DFT results

strontium nickel vanadium oxide (SrNiV3O8) [R-3m, #166] was studied in r2SCAN, where its total magnetic moment per atom equals 0.39 Bohr magnetons per atom.
manganese indium iron oxide (MnInFeO4) [Imma, #74] was studied in r2SCAN, where its total magnetic moment per atom equals 0.00 Bohr magnetons per atom.
Within PBE, alpha-VSO5 (spins alternating (100) planes) is found to have a total magnetic moment per atom of 0.00 Bohr magnetons per atom.
Within PBE, Co4Cu3Al7 intermetallic [P3m1, #156] is found to have a total magnetic moment per atom of 0.23 Bohr magnetons per atom.
Within AM05, manganese zinc oxide (MnZnO3) [R32, #155] is found to have a total magnetic moment per atom of 0.00 Bohr magnetons per atom.
Within PBEsol, PbBiFeTiO6 [Imm2, #44] (-1.5% biaxial strain in the (100) plane) is found to have a total magnetic moment per atom of 0.50 Bohr magnetons per atom.
lead ruthenium oxide (PbRuO3) [Imma, #74] was studied in r2SCAN, where its total magnetic moment per atom equals 0.39 Bohr magnetons per atom.
NaLiFeF5 [P-1] was studied in r2SCAN, where its total magnetic moment per atom equals 0.00 Bohr magnetons per atom.
Within AM05, Fe [I4/mmm, #139] (-3.6% biaxial strain in the (110) plane) is found to have a total magnetic moment per atom of 0.00 Bohr magnetons per atom. Experimentally, Fe (bct, I4/mmm) has a saturation moment per atom of 2.2 μB (40 K, 0.8 nm film on MgO(001), Au capped, polarised neutron reflection).
lithium thallium vanadium oxide (Li3TlV2O6) [Pc, #7] was studied in PBE+U, where its total magnetic moment per atom equals 0.17 Bohr magnetons per atom.
Within PBE, iron boride (FeB) [I4_1/amd, #141] is found to have a total magnetic moment per atom of 0.69 Bohr magnetons per atom. When FeB (FeB type, Pnma) is measured, the saturation moment per atom is 0.56 μB (bulk magnetic measurements).
Cr2Sb2Fe2O9 [P2_1/c, #14] was studied in PBE+U, where its total magnetic moment per atom equals 0.00 Bohr magnetons per atom.
Within BLYP, FeCoPdNi intermetallic [Pmmm, #47] (+1.5% uniaxial strain along [010]) is found to have a total magnetic moment per atom of 1.38 Bohr magnetons per atom. Experiment gives unstrained FeCoPdNi (alloy, Fm-3m) a saturation moment per atom of 1.453 μB (50 K, isothermal magnetization).
Within r²SCAN+rVV10, ScLaBiRuO6 [R3, #146] is found to have a total magnetic moment per atom of 0.10 Bohr magnetons per atom.
NaLaMnO4 [P4/nmm] was studied in PBE+U, where its total magnetic moment per atom equals 0.43 Bohr magnetons per atom.
Within PW91, manganese sulfide (MnS) [P6_3/mmc, #194] is found to have a total magnetic moment per atom of 0.00 Bohr magnetons per atom.